Simulation summary

Within GGA-PBE, Ti₂Ba₂N₃F₃ [Cm] (+2.4% isotropic strain within the (010) plane) is found to have an atomic volume of 15.7 Å^3/atom.
Within r²SCAN, AuCoSi₂ [Pmn2₁] is found to have a N(E) within ~0.2 eV of E_F of 0.352 states/eV per atom.
Within GGA-PBEsol, TiHfNO [R3m] is found to have a ΔH_f of -2.24 eV atom⁻¹.
CsLaCl4 [R-3m] was studied in SevenNet-l3i5 (machine-learned potential), where its wavenumber of the lowest-lying optical phonon at the Brillouin zone centre (negative if imaginary) equals 38.80 1/cm.
Sn₂Si₃ [C2/m] (+2.4% shear deformation between [001] and [010]) was studied in HSE06@PBE, where its theoretical band gap equals 0.68 eV.
Ba2SrTi3O9 [Cmmm] (-3% biaxial strain in the (001) plane) was studied in GGA-PBEsol, where its theoretical band gap equals 1.76 eV.
Within GGA-PBEsol, Al₃Zr₃C₅ [P6₃/mmc] ((112̄0) in-plane biaxial strain of -3.6%, no out-of-plane cell relaxation) is found to have a N(E) within ~0.4 eV of E_F of 0.093 states/eV per atom, a strain energy of 53.01 meV per atom and a half-trace of the in-plane stress tensor (compression negative) of -21.07 GPa.
Within GGA-PBE, Ga₂MoB₂ [Imm2] is found to have a D_calc of 6.682 g/cm3, an average nearest-neighbour interatomic distance of 2.040 Å, a cell parameter a of 3.241 Å, a lattice constant b of 7.045 Å, a c of 5.595 Å and a mean distance between the molybdenum site and the 10 closest atoms of 2.531 Å.
Within GW (G0W0@PBE), NbCsF₆ [R3̄] (uniaxially strained by -1.5% along [0001]) is found to have a theoretical min. direct gap of 9.684 eV.
Within r²SCAN, Hg₂STe [P4̄m2] (+0.5% isotropic strain within the (001) plane) is found to have a cell parameter a of 4.456 Å, a c of 6.178 Å, a D_calc of 7.593 g/cm3, an average nearest-neighbour interatomic distance of 2.666 Å, a shortest bond length from S to its first coordination sphere of 2.617 Å and a longest S–X distance (X = first-shell neighbor) of 2.617 Å.
AgBaAs [P6₃/mmc] was studied in r²SCAN, where its cell parameter a equals 4.626 Å, its c equals 9.003 Å, its D_calc equals 6.372 g/cm3, its average nearest-neighbour interatomic distance equals 2.945 Å, its shortest bond length from Ba to its first coordination sphere equals 3.493 Å and its longest Ba–X distance (X = first-shell neighbor) equals 3.493 Å. Experimentally, it has a = 4.613 Å (X-ray diffraction).
Within GGA-PBEsol, BiCd₂ [Fmmm] is found to have a N(E) within ~0.2 eV of E_F of 0.456 states/eV per atom and a ⟨v_F⟩ of 9.577 10⁵ m/s.
Nb₂PAsS₆ [Cm] (constrained to the V₂PAsS₆ lattice) was studied in PBE+D3(BJ), where its N(E) within ~0.2 eV of E_F equals 0.605 states/eV per atom.
MnP-type PtSi (-2.25% isotropic strain within the (010) plane) was studied in r²SCAN, where its longest Pt–X distance (X = first-shell neighbor) equals 2.906 Å and its strain perpendicular to the (010) plane equals 2.523 %.
Within PW91, Al₈CuRh₂Co [Cmmm] is found to have a theoretical band gap of 0.00 eV.
OsNbO₄ [Cmmm] was studied in r²SCAN, where its cell parameter a equals 6.828 Å, its lattice constant b equals 6.867 Å, its D_calc equals 8.519 g/cm3, its average nearest-neighbour interatomic distance equals 2.007 Å, its shortest bond length from O to its first coordination sphere equals 2.005 Å and its longest O–X distance (X = first-shell neighbor) equals 2.027 Å.
Within GGA-PBE, NbTaLi₂O₆ [R3] is found to have an atomic volume of 10.8 Å^3/atom.
Within PBE+D3(BJ), GeSiCSn [R3m] is found to have a N(E) within ~0.2 eV of E_F of 0.048 states/eV per atom.
CaZnFe4O8 [R3m] (-4.5% uniaxial strain along [1-100]) was studied in DFT-LDA (remark: doubtful: the cells may differ in a second way, such as a distortion that only some of them made, so their differences needn't come from the stated change), where its N(E) within ~0.4 eV of E_F equals 0.516 states/eV per atom, its electron spin polarization in an energy window around E_F equals -25.43 % and its largest local magnetic moment (spin contribution) equals 3.542 μB.
AgNb [P4/mmm] (constrained to the NbRu lattice) was studied in MACE-MPA-0 (machine-learned potential), where its c11 equals 207.5 GPa, its c12 equals 252.7 GPa, its c13 equals 271.5 GPa, its c33 equals 198.5 GPa and its c44 equals 152.3 GPa.
Within GGA-PBE, Mn₂SiGe [P2₁] (+2.25% shear deformation between [100] and [010]) is found to have a N(E) within ~0.2 eV of E_F of 0.697 states/eV per atom, an electron spin polarization in an energy window around E_F of -41.59 %, a largest local magnetic moment (spin contribution) of 1.144 μB, a strain energy of 2.437 meV per atom and a τ_shear of 2.785 GPa.
Within r²SCAN, Al₂YTiO₆ [P3̄m1] is found to have a N(E) within ~0.2 eV of E_F of 0.249 states/eV per atom, an electron spin polarization in an energy window around E_F of 100 % and a largest local magnetic moment (spin contribution) of 0.891 μB.
Zn₂MnLa [P4/mmm] (uniaxially strained by -1% along [100]) was studied in DFT-LDA, where its theoretical band gap equals 0.00 eV.
ZrSrO₃ [P4mm] was studied in PBE0@PBE, where its theoretical band gap equals 5.95 eV.
FeNiB2 [Amm2] was studied in GGA-PBE, where its N(E) within ~0.2 eV of E_F equals 0.389 states/eV per atom, its ⟨v_F⟩ equals 3.426 10⁵ m/s, its electron spin polarization in an energy window around E_F equals 9.53 % and its largest local magnetic moment (spin contribution) equals 1.192 μB.
cubic perovskite CsCaCl3 [Pm-3m] was studied in DFT-LDA, where its Voigt–Reuss–Hill shear modulus equals 17.03 GPa, its polycrystalline Young's modulus (Hill) equals 43.67 GPa, its c11 equals 75.62 GPa, its c12 equals 12.22 GPa and its c44 equals 10.94 GPa.
Al4NP2As [R3m] was studied in GGA-PBE, where its bulk modulus B equals 86 GPa.
Within PBEsol+D3, Zn₂CdMgO₄ [P1] is found to have a theoretical band gap of 0.68 eV.
Nb₂Ti₂CN₃ [Pmmm] (uniaxial strain ∥ [010]: +1%, transverse dimensions constant) was studied in optB88-vdW, where its N(E) within ~0.2 eV of E_F equals 0.409 states/eV per atom.
Within r²SCAN, InNb₂C MAX phase [P6₃/mmc] (-0.75% isotropic strain within the (112̄0) plane) is found to have a cell parameter a of 3.168 Å, a c of 14.34 Å, a D_calc of 8.282 g/cm3, an average nearest-neighbour interatomic distance of 2.388 Å, a shortest bond length from In to its first coordination sphere of 3.019 Å and a longest In–X distance (X = first-shell neighbor) of 3.198 Å. As measured, unstrained InNb2C (P63/mmc) has a = 3.169, c = 14.352 Å (293 K, powder XRD) and a density of 8.3 g/cm³ (theoretical density from lattice parameters).
beta′-AgZn [Pm-3m] was studied in PET-OMat-S (machine-learned potential), where its Voigt–Reuss–Hill shear modulus equals 20.40 GPa, its polycrystalline Young's modulus (Hill) equals 56.69 GPa, its c11 equals 89.82 GPa, its c12 equals 83.38 GPa, its c44 equals 53.53 GPa and its Poisson's ratio (Voigt–Reuss–Hill average) equals 0.390. Experiment gives it a C11 of 101.9 GPa (ultrasonic pulse-echo data of Matsuo 1980) and a C44 of 54.8 GPa (ultrasonic pulse-echo data of Matsuo 1980).
Within PET-OMat-S+D3(BJ) (machine-learned potential), Hf₃Si₃N₈ [P6̄] (constrained to the Ge₃Si₃N₈ lattice) (remark: without LO-TO splitting) is found to have a highest optical phonon frequency at Γ of 1047 1/cm.